DFT results

| compound | symmetry | system | experimental value | theory | remark | calculated band gap [eV] |
|---|---|---|---|---|---|---|
| AsSe2 | C2 | - | - | HSE06 | - | 1.8 |
| Na2PdC2 | P-3m1 | - | smallest direct gap 2.09 eV (powder, diffuse reflectance) | HSE06 | - | 1.5 |
| stannite-type Cu2CoSnS4 | - | - | - | HSE06 | - | 1.5 |
| NaAlSe2 | I4/mcm | - | - | B3LYP | - | 3.4 |
| ZrReGe | P-62m | - | - | r2SCAN | - | 0.0 |
| Cu2ZnSiTeS3 | Cm | - | - | r²SCAN+rVV10 | - | 1.2 |
| ZrGeTe4 | Cmc21 | - | optical gap 0.5 eV (roughly, an indirect gap, at room temperature, from a Tauc plot, on bulk flakes) | optB86b-vdW | - | 0.2 |
| Ge2Te3 | R-3 | - | - | HSE06+D3 | - | 1.1 |
| CdBe3Se4 | R3m | - | - | HSE06 | - | 2.5 |
| BaCdBi2 | I4/mmm | - | - | r²SCAN+rVV10 | - | 0.0 |
| CaHfN2 | R-3m | - | - | HSE06 | - | 1.4 |
| Ca3MgSe4 | P4/mmm | - | - | r2SCAN | - | 2.5 |
| BaAl2Ti2O8 | P-3 | - | - | HSE06 | - | 6.6 |
| β-MgMoO4 | - | - | optical gap 4.97 eV (the energy at which the edge's Urbach tails converge, from 100 to 500 K, by optical absorption, on a single crystal) | G0W0 with spin-orbit coupling | - | 6.8 |
| Sr2TmBiO6 | P21/c | start: r²SCAN | - | GW (G0W0 from r²SCAN) | 4f levels left out | 4.6 |
| RbH2I3O9 | P1 | - | - | HSE06+D3 | - | 4.9 |